Compound	Space group	Case	Functional	Remark	Result	expt.
Ca3In2As4	Pnnm	-	HSEsol	-	calculated largest Eg near the Fermi energy 0.794 eV; calculated occupied-unoccupied gap 0.794 eV	-
Si₂CO₆	C2, No. 5	-	HSE06@PBE	-	calculated largest Eg near the Fermi energy 8.069 eV; calculated occupied-unoccupied gap 8.069 eV	-
InGaS₂	P6̄m2, No. 187	Cd dopant on an In site (Cd_In), with 25% cadmium	r2SCAN+D3(BJ)	-	calculated largest Eg near the Fermi energy 0.946 eV; calculated occupied-unoccupied gap 0.000 eV	-
carbon	-	substitutional P atom (P_C) in a sheet, 1/32 substitution	hybrid DFT (HSE06)	doubtful	calculated largest Eg near the Fermi energy 1.079 eV	-
Zn₂SSe	R3m, No. 160	neutral Se monovacancy (V_Se) (site 2 of 2), simulation box of 32 atoms	PBE0	-	calculated largest Eg near the Fermi energy 2.873 eV; calculated occupied-unoccupied gap 2.873 eV	-
HfZrO4	P-4m2	neutral Hf vacancy, under +2.4% of biaxial strain in the (001) plane, 48-atom cell	DFT (PBE)	-	calculated largest Eg near the Fermi energy 3.341 eV; calculated occupied-unoccupied gap 0.326 eV	-
Na₅Cl₄Br	R3̄m, No. 166	neutral H interstitial defect (Hᵢ), simulation box of 30 atoms	hybrid DFT (HSE06)	-	calculated largest Eg near the Fermi energy 3.118 eV; calculated occupied-unoccupied gap 3.118 eV; net spin magnetic moment per cell 1 Bohr magnetons; maximum site-projected spin moment 0.333 Bohr magnetons	-
InCl	Cmcm	Cd substituting for In, 12.5% Cd	vdW-DF	doubtful	calculated largest Eg near the Fermi energy 0.857 eV	-
chalcopyrite magnesium silicon nitride	-	neutral N monovacancy (V_N), simulation box of 32 atoms	MS2	-	calculated largest Eg near the Fermi energy 1.831 eV; calculated occupied-unoccupied gap 0.451 eV	undoped MgSiN2 (wurtzite-type superstructure, orthorhombic, Pna21): band gap = 5.6 eV (powder, X-ray absorption and emission spectroscopy)
In3GaN4	P3m1	neutral N vacancy (site 3 of 4), 32-atom cell	HSE06+D3(BJ)	-	calculated largest Eg near the Fermi energy 1.220 eV; calculated occupied-unoccupied gap 0.000 eV; net spin magnetic moment per cell 0.998 Bohr magnetons; maximum site-projected spin moment 0.095 Bohr magnetons	-
indium phosphide	-	As dopant on a P site (As_P), 1/16 substitution	HSE06@PBE	-	calculated largest Eg near the Fermi energy 1.251 eV; calculated occupied-unoccupied gap 1.251 eV	undoped InP (sphalerite, F-43m): band gap = 1.35 eV (at Γ)
Zn₄Se₂TeS	I4̄2m, No. 121	neutral Se monovacancy (V_Se), simulation box of 32 atoms	HSEsol	-	calculated largest Eg near the Fermi energy 2.324 eV; calculated occupied-unoccupied gap 2.324 eV	-
MgSnO2	Pm	-	HSE06@PBE	-	calculated largest Eg near the Fermi energy 2.252 eV; calculated occupied-unoccupied gap 2.252 eV	-
SnSi₅Ge₆	Pmm2, No. 25	P dopant on a Ge site (P_Ge) (site 4 of 4), 1/12 substitution	DFT (r2SCAN)	-	calculated largest Eg near the Fermi energy 0.412 eV; calculated occupied-unoccupied gap 0.000 eV	-
zirconia	P4₂/nmc, No. 137	Bi dopant on a Zr site (Bi_Zr), 1/8 substitution	HSE06@PBE	-	calculated largest Eg near the Fermi energy 3.837 eV; calculated occupied-unoccupied gap 0.813 eV; net spin magnetic moment per cell 1 Bohr magnetons; maximum site-projected spin moment 0.176 Bohr magnetons	undoped ZrO2 (tetragonal, P42/nmc): band gap = 5.8 eV
Zr₂Sn₂S₇Se	P3m1, No. 156	Al dopant on a Sn site (Al_Sn) (site 2 of 2), 1/6 substitution	optB86b-vdW	-	calculated largest Eg near the Fermi energy 0.476 eV; calculated occupied-unoccupied gap 0.000 eV	-